Computed values

Within DFT-r2SCAN, CdLaAu2Zn2 (P-3m1) is found to have a lattice constant a of 4.504 Å, a lattice constant c of 7.078 Å, a density of 10.36 g/cm³, a mean distance to the nearest neighbour of 2.771 Å, a shortest distance from La to its first shell of neighbours of 3.261 Å and a longest distance from La to its first shell of neighbours of 3.539 Å.
Zr2Co2Li (Immm) (-1% strain applied along the [010] axis) was studied in DFT-r2SCAN, where its lattice constant a equals 4.100 Å, its lattice constant b equals 5.212 Å, its lattice constant c equals 7.268 Å, its density equals 6.569 g/cm³, its mean distance to the nearest neighbour equals 2.427 Å and its shortest distance from Zr to its first shell of neighbours equals 2.561 Å.
Within DFT-PBEsol, Mn3NbIn8 (P3m1) (under an applied pressure of 10 GPa) is found to have a lattice constant a of 5.598 Å, a lattice constant c of 8.374 Å, a density of 8.595 g/cm³, a mean distance to the nearest neighbour of 2.725 Å and a mean distance from the In site to its first shell of neighbours of 2.920 Å.
AgBiS2 (silver bismuth sulfide) (R-3m) was studied in DFT-PBEsol, where its lattice constant a equals 3.989 Å, its lattice constant c equals 18.48 Å, its density equals 7.453 g/cm³ and its mean distance to the nearest neighbour equals 2.744 Å. Experimentally, AgBiS2 (R-3m) has a = 4.07, c = 19.06 Å (β, matildite). Experimentally, AgBiS2 (room-temperature phase, hexagonal, P-3m1) has a density of 6.94 g/cm³ (298 K, X-ray).
Within DFT-r2SCAN, Ti2GaC (R3m) (-2% strain applied along the [1-100] axis) is found to have a lattice constant a of 3.016 Å, a lattice constant c of 20.26 Å, a density of 5.473 g/cm³, a mean distance to the nearest neighbour of 2.265 Å, a shortest distance from Ti to its first shell of neighbours of 2.069 Å and a longest distance from Ti to its first shell of neighbours of 2.117 Å.
CoPt4Ni3 (I4/mmm) was studied in DFT-PBEsol, where its lattice constant a equals 3.784 Å, its lattice constant c equals 14.38 Å, its density equals 16.38 g/cm³ and its mean distance to the nearest neighbour equals 2.604 Å.
BaV3O8 (C2/m) was studied in DFT-r2SCAN, where its lattice constant a equals 8.743 Å, its lattice constant b equals 5.521 Å, its lattice constant c equals 7.538 Å, its density equals 3.824 g/cm³, its mean distance to the nearest neighbour equals 1.808 Å and its β of the conventional cell equals 93.44 °.
Within DFT-PBEsol, ScMnAl (Imma) is found to have a lattice constant a of 4.967 Å, a lattice constant b of 5.250 Å, a lattice constant c of 7.246 Å, a density of 4.460 g/cm³ and a mean distance to the nearest neighbour of 2.659 Å.
Within DFT-r2SCAN, Sr3GeO (Pnma) is found to have a lattice constant a of 7.165 Å, a lattice constant b of 10.12 Å, a lattice constant c of 7.141 Å, a density of 4.506 g/cm³, a mean distance to the nearest neighbour of 2.692 Å and a shortest distance from Ge to its first shell of neighbours of 3.188 Å. When it is measured, a = 7.15, b = 10.1, c = 7.13 Å (X-ray diffraction, on the paper's own axes).
SnGeSi4N8 (I-4) was studied in DFT-HSE06, where its lattice constant a equals 6.631 Å, its lattice constant c equals 6.736 Å, its density equals 4.662 g/cm³ and its mean distance to the nearest neighbour equals 1.759 Å.
Within HSE06+D3, N (nitrogen) (P63/mmc) is found to have a lattice constant a of 3.667 Å, a density of 1.076 g/cm³, a mean distance to the nearest neighbour of 1.102 Å and a shortest distance from N to another atom of 1.102 Å. In experiments on N (P63/mmc), a = 4.03, c = 6.57 Å (β) and the density is 0.995 g/cm³ (β, hexagonal, X-ray).
Within DFT-PBEsol, CoPt2Cu3 (Pmmm) (ε_biax = +1.5% in the (001) plane) is found to have a lattice constant a of 2.716 Å, a lattice constant b of 3.616 Å, a lattice constant c of 7.814 Å, a density of 13.84 g/cm³, a mean distance to the nearest neighbour of 2.546 Å and a shortest distance from Cu to its first shell of neighbours of 2.479 Å.
Within r2SCAN+rVV10, HfZr4Se5Te5 (P3m1) (-1.5% strain applied along the [1-100] axis) is found to have a lattice constant a of 3.846 Å, a lattice constant c of 32.62 Å, a density of 6.208 g/cm³, a mean distance to the nearest neighbour of 2.762 Å, a shortest distance from Te to its first shell of neighbours of 2.854 Å and a longest distance from Te to its first shell of neighbours of 2.918 Å.
HfTa2SnSe8 (P2/m) was studied in r2SCAN+rVV10, where its lattice constant a equals 8.937 Å, its lattice constant b equals 3.652 Å, its lattice constant c equals 9.126 Å, its density equals 7.215 g/cm³, its mean distance to the nearest neighbour equals 2.599 Å and its β of the conventional cell equals 94.17 °.
Within DFT-PBEsol, MgMnTeO6 (P312) (under an applied pressure of 8 GPa) (remark: not the ground state) is found to have a lattice constant a of 4.916 Å, a lattice constant c of 4.378 Å, a density of 5.488 g/cm³, a mean distance to the nearest neighbour of 1.905 Å, a shortest distance from Mg to its first shell of neighbours of 2.085 Å and a longest distance from Mg to its first shell of neighbours of 2.085 Å.
CoAuCuSn3 (P-3m1) was studied in DFT-r2SCAN, where its lattice constant a equals 4.091 Å, its lattice constant c equals 15.85 Å, its density equals 9.768 g/cm³ and its mean distance to the nearest neighbour equals 2.597 Å.
Within DFT-r2SCAN, Rh4NiPdZn6 (I4/mmm) is found to have a lattice constant a of 4.226 Å, a lattice constant c of 17.74 Å, a density of 10.16 g/cm³ and a mean distance to the nearest neighbour of 2.569 Å.
Within DFT-r2SCAN, CuCdGe2As4 (I-4) (-1.2% biaxial strain in the (001) plane) is found to have a lattice constant a of 5.694 Å, a lattice constant c of 11.37 Å, a density of 5.595 g/cm³, a mean distance to the nearest neighbour of 2.413 Å, a shortest distance from Ge to its first shell of neighbours of 2.445 Å and a longest distance from Ge to its first shell of neighbours of 2.460 Å.
Within DFT-HSE06, RuGa2 (Fddd) (-0.5% biaxial strain in the (001) plane) is found to have a lattice constant a of 4.702 Å, a lattice constant b of 8.132 Å, a lattice constant c of 8.708 Å, a density of 9.595 g/cm³, a mean distance to the nearest neighbour of 2.559 Å and a shortest distance from Ga to its first shell of neighbours of 2.559 Å. When RuGa2 (orthorhombic TiSi2 type, Fddd) is measured, a = 8.19, c = 8.712 Å (ceramic, powder XRD, on the paper's own axes).
Within DFT-r2SCAN, La4Ir3Ge (Pmm2) (at 3 GPa) is found to have a lattice constant a of 4.150 Å, a lattice constant b of 4.315 Å, a lattice constant c of 10.71 Å, a density of 10.44 g/cm³ and a mean distance to the nearest neighbour of 2.823 Å.
Hf2TaSe6 (R-3) (-1.6% biaxial strain in the (0001) plane) was studied in r2SCAN+D3(BJ), where its lattice constant a equals 6.217 Å, its lattice constant c equals 18.77 Å, its density equals 8.024 g/cm³, its mean distance to the nearest neighbour equals 2.606 Å, its shortest distance from Se to its first shell of neighbours equals 2.596 Å and its longest distance from Se to its first shell of neighbours equals 2.641 Å.
trirutile MgBi2O6 was studied in DFT-r2SCAN, where its lattice constant a equals 4.846 Å, its lattice constant c equals 9.777 Å, its density equals 7.785 g/cm³, its mean distance to the nearest neighbour equals 2.085 Å, its shortest distance from O to its first shell of neighbours equals 2.075 Å and its longest distance from O to its first shell of neighbours equals 2.119 Å. In experiments on it, a = 4.826, c = 9.719 Å (powder).
Within DFT-PBEsol, Fe5PtNi6 (Immm) is found to have a lattice constant a of 3.528 Å, a lattice constant b of 7.157 Å, a lattice constant c of 10.63 Å, a density of 10.22 g/cm³ and a mean distance to the nearest neighbour of 2.461 Å.
Within DFT-HSE06, MgPbP2 (I-42d) (+2.4% strain applied along the [001] axis) is found to have a lattice constant a of 5.901 Å, a lattice constant c of 12.12 Å, a density of 4.620 g/cm³, a mean distance to the nearest neighbour of 2.564 Å, a shortest distance from Pb to its first shell of neighbours of 2.607 Å and a longest distance from Pb to its first shell of neighbours of 2.607 Å.
C14H16N2O6 (P-1) (under an applied pressure of 4 GPa) was studied in r2SCAN+D3(BJ), where its lattice constant a equals 3.801 Å, its lattice constant b equals 8.326 Å, its lattice constant c equals 8.913 Å, its density equals 1.851 g/cm³, its mean distance to the nearest neighbour equals 1.170 Å and its shortest distance from H to its first shell of neighbours equals 1.005 Å.
GaB3N4 (Imm2) was studied in r2SCAN+D3(BJ), where its lattice constant a equals 2.645 Å, its lattice constant b equals 13.30 Å, its lattice constant c equals 4.741 Å, its density equals 3.149 g/cm³ and its mean distance to the nearest neighbour equals 1.501 Å.
Within DFT-PBEsol, La2Co2SiGeP2 (P21/m) (FM) is found to have a lattice constant a of 8.078 Å, a lattice constant b of 4.037 Å, a lattice constant c of 9.105 Å, a density of 6.244 g/cm³, a mean distance to the nearest neighbour of 2.441 Å and a β of the conventional cell of 90.08 °.
Within DFT-PBEsol, MnPt7 (I4/mmm) (+0.75% strain applied along the [001] axis) (remark: doubtful: the k-mesh, or the interpolation on it, may be too coarse) is found to have a lattice constant a of 5.517 Å, a lattice constant c of 7.802 Å, a mean distance to the nearest neighbour of 2.758 Å, a shortest distance from Mn to its first shell of neighbours of 2.758 Å and a longest distance from Mn to its first shell of neighbours of 2.758 Å.
SrNiCoSn2 (P4/nmm) (ε_biax = +0.5% in the (001) plane) was studied in DFT-r2SCAN, where its lattice constant a equals 4.550 Å, its lattice constant c equals 10.00 Å, its density equals 7.101 g/cm³, its mean distance to the nearest neighbour equals 2.712 Å, its shortest distance from Ni to its first shell of neighbours equals 2.573 Å and its longest distance from Ni to its first shell of neighbours equals 2.573 Å.
TiPtSi2 (Pmmm) was studied in DFT-r2SCAN, where its lattice constant a equals 3.525 Å, its lattice constant b equals 3.802 Å, its lattice constant c equals 4.220 Å, its density equals 8.781 g/cm³, its mean distance to the nearest neighbour equals 2.592 Å and its shortest distance from Ti to its first shell of neighbours equals 2.592 Å.
Within DFT-r2SCAN, Sn3Sb2Se6 (P-31m) is found to have a lattice constant a of 7.065 Å, a lattice constant c of 7.353 Å, a density of 5.609 g/cm³, a mean distance to the nearest neighbour of 2.930 Å, a shortest distance from Sb to its first shell of neighbours of 2.901 Å and a longest distance from Sb to its first shell of neighbours of 2.901 Å.
Within DFT-HSE06, Cd6TiO8 (Fm-3m) (under an applied pressure of 2 GPa) is found to have a lattice constant a of 9.285 Å, a density of 7.055 g/cm³ and a mean distance to the nearest neighbour of 2.164 Å.